DFT results

[DFT (r2SCAN)] BiNbO4 (Cmc21): lattice parameter a = 3.916 Å, b lattice parameter = 15.09 Å, unit-cell edge length c = 5.635 Å, mass density = 7.297 g/cm³, average nearest-neighbor distance = 2.013 Å, mean interatomic distance between bismuth and its 7 nearest neighbouring atoms = 2.464 Å; vs observed: BiNbO4 (phase not stated): density 7.297 g/cm³ (from XRD lattice parameters)
[DFT (r2SCAN)] B2 IrAl (Pm-3m): lattice parameter a = 2.994 Å, mass density = 13.56 g/cm³, average nearest-neighbor distance = 2.593 Å, mean interatomic distance between iridium and its 8 nearest neighbouring atoms = 2.593 Å; vs observed: a = 2.987 Å, density 13.709 g/cm³ (X-ray)
[r2SCAN+rVV10] PbSnSe₂, 2D sheet, two monolayers stacked with a 180° twist, lead above deeper-lying selenium: lattice parameter a = 4.054 Å, average nearest-neighbor distance = 2.799 Å, distance between the outermost atomic planes = 13.61 Å, centre-to-centre interlayer spacing = 8.169 Å
[DFT-PBEsol] Fe3Ir4Cu (P4/mmm) (remark: not the ground state): lattice parameter a = 3.756 Å, unit-cell edge length c = 7.114 Å, mass density = 16.54 g/cm³, average nearest-neighbor distance = 2.568 Å, mean interatomic distance between iridium and its 12 nearest neighbouring atoms = 2.610 Å
[DFT (r2SCAN)] lautite (CuAsS) (Pnma): lattice parameter a = 11.34 Å, b lattice parameter = 3.770 Å, unit-cell edge length c = 5.409 Å, mass density = 4.899 g/cm³, average nearest-neighbor distance = 2.270 Å, mean interatomic distance between sulfur and its 4 nearest neighbouring atoms = 2.280 Å; vs observed: a = 11.356, b = 3.754, c = 5.453 Å (diffraction, on the paper's own axes); CuAsS (lautite, Pna21): density 4.9 g/cm³
[r2SCAN+rVV10] ordered Sn₀.₅Ge₀.₅Te, 2D sheet, parallel bilayer, Sn-on-Te stacking: lattice parameter a = 4.121 Å, average nearest-neighbor distance = 2.850 Å, distance between the outermost atomic planes = 15.00 Å, centre-to-centre interlayer spacing = 9.539 Å
[DFT (r2SCAN)] Ta₂Ni₃ (P4/nmm): lattice parameter a = 3.145 Å, unit-cell edge length c = 13.62 Å, mass density = 13.26 g/cm³, average nearest-neighbor distance = 2.578 Å, mean interatomic distance between tantalum and its 10 nearest neighbouring atoms = 2.675 Å
[DFT (r2SCAN)] Ti₂Ir₂SiGe (Pmn2₁): lattice parameter a = 3.894 Å, b lattice parameter = 6.286 Å, unit-cell edge length c = 7.281 Å, mass density = 10.82 g/cm³, average nearest-neighbor distance = 2.501 Å, mean interatomic distance between iridium and its 4 nearest neighbouring atoms = 2.429 Å
[DFT (r2SCAN)] Ti2W2C3 (C2/m): lattice parameter a = 10.08 Å, b lattice parameter = 3.042 Å, unit-cell edge length c = 5.254 Å, mass density = 10.50 g/cm³, average nearest-neighbor distance = 2.100 Å, ∠(a, c) of the conventional cell = 101.2 degrees
[DFT (r2SCAN)] HfNi₄Hg (F-43m): lattice parameter a = 6.814 Å, mass density = 12.89 g/cm³, average nearest-neighbor distance = 2.545 Å, mean interatomic distance between mercury and its 16 nearest neighbouring atoms = 2.856 Å
[DFT (r2SCAN)] TiRu₃Al₂ (Cmmm): lattice parameter a = 4.250 Å, b lattice parameter = 12.72 Å, unit-cell edge length c = 3.033 Å, mass density = 8.204 g/cm³, average nearest-neighbor distance = 2.595 Å, mean interatomic distance between titanium and its 8 nearest neighbouring atoms = 2.623 Å
[DFT-PBEsol] PtPdCo3 (Imm2): lattice parameter a = 2.628 Å, b lattice parameter = 3.527 Å, unit-cell edge length c = 13.37 Å, mass density = 12.82 g/cm³, average nearest-neighbor distance = 2.442 Å, mean interatomic distance between cobalt and its 11 nearest neighbouring atoms = 2.528 Å
[DFT (r2SCAN)] Mg₂PdAl (P6₃/mmc): lattice parameter a = 4.395 Å, unit-cell edge length c = 8.602 Å, mass density = 4.200 g/cm³, average nearest-neighbor distance = 2.694 Å, mean interatomic distance between palladium and its 11 nearest neighbouring atoms = 2.805 Å
[DFT (r2SCAN)] La₂Ir₂Zn (Immm): lattice parameter a = 4.303 Å, b lattice parameter = 5.950 Å, unit-cell edge length c = 8.606 Å, mass density = 10.97 g/cm³, average nearest-neighbor distance = 2.780 Å, mean interatomic distance between lanthanum and its 15 nearest neighbouring atoms = 3.373 Å
[DFT-PBEsol] Fe₃Pd₄Ni (I4/mmm): lattice parameter a = 3.772 Å, unit-cell edge length c = 14.68 Å, mass density = 10.37 g/cm³, average nearest-neighbor distance = 2.626 Å, mean interatomic distance between palladium and its 12 nearest neighbouring atoms = 2.643 Å
[DFT (r2SCAN)] W2C (Pbcn): lattice parameter a = 4.714 Å, b lattice parameter = 6.098 Å, unit-cell edge length c = 5.217 Å, mass density = 16.82 g/cm³, average nearest-neighbor distance = 2.105 Å, mean interatomic distance between carbon and its 6 nearest neighbouring atoms = 2.115 Å; vs observed: a = 4.719, b = 6.017, c = 5.181 Å (single crystal, single-crystal X-ray diffraction, on the paper's own axes); W2C (hexagonal): density 17.3 g/cm³ (theoretical (fully dense), approximate)
[DFT (r2SCAN)] LaCN₂Cl (P2₁/m): lattice parameter a = 5.340 Å, b lattice parameter = 4.028 Å, unit-cell edge length c = 7.580 Å, mass density = 4.441 g/cm³, average nearest-neighbor distance = 1.854 Å, ∠(a, c) of the conventional cell = 100.5 degrees; vs observed: a = 5.33, b = 4.03, c = 7.545 Å (single crystal, 293 K, single-crystal X-ray diffraction, on the paper's own axes)
[DFT (r2SCAN)] TiAu2 (P6/mmm): lattice parameter a = 4.630 Å, unit-cell edge length c = 2.746 Å, mass density = 14.39 g/cm³, average nearest-neighbor distance = 2.697 Å, mean interatomic distance between gold and its 11 nearest neighbouring atoms = 2.867 Å
[DFT-PBEsol] Ba2SrBi2 (P-3m1): lattice parameter a = 5.823 Å, unit-cell edge length c = 7.331 Å, mass density = 6.019 g/cm³, average nearest-neighbor distance = 3.488 Å, mean interatomic distance between barium and its 11 nearest neighbouring atoms = 3.913 Å
[DFT (r2SCAN)] ZrCuSiAs-type LaZnAsO: lattice parameter a = 4.089 Å, unit-cell edge length c = 9.109 Å, mass density = 6.439 g/cm³, average nearest-neighbor distance = 2.469 Å, mean interatomic distance between lanthanum and its 4 nearest neighbouring atoms = 2.379 Å; vs observed: a = 4.096, c = 9.07 Å (single crystal, single-crystal X-ray diffraction)
[DFT-PBEsol] FePt₄Pd₃ (I4/mmm): lattice parameter a = 3.869 Å, unit-cell edge length c = 15.46 Å, mass density = 16.58 g/cm³, average nearest-neighbor distance = 2.702 Å, mean interatomic distance between platinum and its 12 nearest neighbouring atoms = 2.735 Å
[DFT-PBEsol] BiInAs2 (R3m): lattice parameter a = 3.983 Å, unit-cell edge length c = 21.40 Å, mass density = 8.026 g/cm³, average nearest-neighbor distance = 2.857 Å, mean interatomic distance between arsenic and its 6 nearest neighbouring atoms = 2.912 Å
[DFT-PBEsol] MgFePt₂ (Pmmm): lattice parameter a = 2.805 Å, b lattice parameter = 3.608 Å, unit-cell edge length c = 5.697 Å, mass density = 13.54 g/cm³, average nearest-neighbor distance = 2.678 Å, mean interatomic distance between platinum and its 12 nearest neighbouring atoms = 2.738 Å
[DFT-PBEsol] RhCo₄ (I4/m): lattice parameter a = 5.616 Å, unit-cell edge length c = 3.547 Å, mass density = 10.05 g/cm³, average nearest-neighbor distance = 2.454 Å, mean interatomic distance between rhodium and its 12 nearest neighbouring atoms = 2.523 Å
[DFT (r2SCAN)] NbTaCo₃Ir (R3m): lattice parameter a = 4.728 Å, unit-cell edge length c = 12.77 Å, mass density = 12.96 g/cm³, average nearest-neighbor distance = 2.532 Å, mean interatomic distance between iridium and its 6 nearest neighbouring atoms = 2.528 Å
[DFT (r2SCAN)] Zr4Ag (I4/mmm): lattice parameter a = 3.200 Å, unit-cell edge length c = 21.43 Å, mass density = 7.155 g/cm³, average nearest-neighbor distance = 3.081 Å, mean interatomic distance between zirconium and its 12 nearest neighbouring atoms = 3.161 Å
[DFT (r2SCAN)] CdZn₅S₆ (R3): lattice parameter a = 6.693 Å, unit-cell edge length c = 18.98 Å, mass density = 4.274 g/cm³, average nearest-neighbor distance = 2.348 Å, mean interatomic distance between sulfur and its 4 nearest neighbouring atoms = 2.371 Å
[DFT (r2SCAN)] Ta₃Rh (Pm-3n): lattice parameter a = 5.138 Å, mass density = 15.81 g/cm³, average nearest-neighbor distance = 2.645 Å, mean interatomic distance between rhodium and its 12 nearest neighbouring atoms = 2.872 Å
[DFT (r2SCAN)] delafossite CuAlO₂ (R-3m): lattice parameter a = 2.843 Å, unit-cell edge length c = 16.97 Å, mass density = 5.138 g/cm³, average nearest-neighbor distance = 1.875 Å, mean interatomic distance between aluminum and its 6 nearest neighbouring atoms = 1.903 Å; vs observed: a = 2.86 Å (delafossite), density 5.104 g/cm³ (rhombohedral, X-ray)
[DFT (r2SCAN)] CoZnSn (Amm2): lattice parameter a = 4.253 Å, b lattice parameter = 5.476 Å, unit-cell edge length c = 8.587 Å, mass density = 8.071 g/cm³, average nearest-neighbor distance = 2.506 Å, mean interatomic distance between tin and its 6 nearest neighbouring atoms = 2.622 Å
[HSE06+D3] SiS2, sheet: lattice parameter a = 3.260 Å, average nearest-neighbor distance = 2.290 Å, distance between the outermost atomic planes = 2.608 Å
[DFT-PBEsol] Rh₃Ir (P6₃/mmc): lattice parameter a = 5.389 Å, unit-cell edge length c = 4.352 Å, mass density = 15.20 g/cm³, average nearest-neighbor distance = 2.674 Å, mean interatomic distance between iridium and its 12 nearest neighbouring atoms = 2.684 Å